Q: What does PET-MAD-S 1.6 (machine-learned potential) give for C6PbSi5 (P3m1)?
A: The c44 is 110.7 GPa.

Task: estimate the SevenNet-l3i5+D3(BJ) (machine-learned potential) result for MoSeTe (P-6m2).
Answer: c44 6.47 GPa

Task: estimate the SevenNet-0 (machine-learned potential) result for Au2In6Pb (P-3m1).
Answer: c44 6.76 GPa, isotropic Poisson ratio (VRH) 0.429, polycrystalline longitudinal elastic wave velocity v_l 2.349 km/s, v_t (polycrystal) 0.830 km/s and elastic Debye temperature θ_D 92.97 K

Task: estimate the PET-OMat-S (machine-learned potential) result for Cu3Ir3V2 (P-4m2).
Answer: c44 87.45 GPa

Q: What does MACE-MPA-0 (machine-learned potential) give for NbCo2Al (P4/mmm)?
A: The c44 is 87.46 GPa, the isotropic Poisson ratio (VRH) is 0.311, the polycrystalline longitudinal elastic wave velocity v_l is 6.484 km/s, the v_t (polycrystal) is 3.394 km/s and the elastic Debye temperature θ_D is 480.3 K.

Task: estimate the PBEsol result for AlRe (P4/mmm) (on the lattice of MnAl).
Answer: c44 202.8 GPa

Experimentally, unstrained GeO2 (P42/mnm) has a C44 of 161.5 GPa (single crystal, ultrasonics). Experimentally, unstrained GeO2 (rutile, P42/mnm) has a Poisson's ratio of 0.256 (293 K, Hill average of single-crystal elastic constants, ultrasonic pulse), a longitudinal speed of sound of 8.56 km/s (293 K, Hill average of single-crystal elastic constants, ultrasonic pulse), a transverse speed of sound of 4.9 km/s (298 K) and a Debye temperature of 773.3 K (293 K, from elastic constants, Hill average of single-crystal elastic constants, ultrasonic pulse).
Task: estimate the PET-OMat-S (machine-learned potential) result for argutite (GeO2) (on the lattice of VO2) (remark: doubtful: it relaxed to a cell whose proportions differ from the given one's by over 8%).
Answer: c44 111.1 GPa, isotropic Poisson ratio (VRH) 0.227, polycrystalline longitudinal elastic wave velocity v_l 7.175 km/s, v_t (polycrystal) 4.263 km/s and elastic Debye temperature θ_D 645.8 K

Task: estimate the SevenNet-l3i5 (machine-learned potential) result for FeScTa2 (P4/mmm).
Answer: c44 24.82 GPa, isotropic Poisson ratio (VRH) 0.424, polycrystalline longitudinal elastic wave velocity v_l 4.002 km/s, v_t (polycrystal) 1.454 km/s and elastic Debye temperature θ_D 189.1 K

Q: What does SevenNet-0 (machine-learned potential) give for AlAuCo (P3m1)?
A: The c44 is 48.16 GPa, the isotropic Poisson ratio (VRH) is 0.382, the polycrystalline longitudinal elastic wave velocity v_l is 4.456 km/s, the v_t (polycrystal) is 1.950 km/s and the elastic Debye temperature θ_D is 269.6 K.

Q: What does PBEsol give for Ca6GeO2Sn (P4/mmm) (remark: doubtful)?
A: The c44 is 52.48 GPa, the isotropic Poisson ratio (VRH) is 0.192, the polycrystalline longitudinal elastic wave velocity v_l is 5.866 km/s, the v_t (polycrystal) is 3.623 km/s and the elastic Debye temperature θ_D is 430.3 K.

Task: estimate the SevenNet-0 (machine-learned potential) result for Co2FeNi (P4mm).
Answer: c44 99.41 GPa, isotropic Poisson ratio (VRH) 0.326, polycrystalline longitudinal elastic wave velocity v_l 5.449 km/s, v_t (polycrystal) 2.766 km/s and elastic Debye temperature θ_D 417.4 K

Q: What does RPBE give for B2 AgCd?
A: The c44 is 39.20 GPa and the isotropic Poisson ratio (VRH) is 0.388.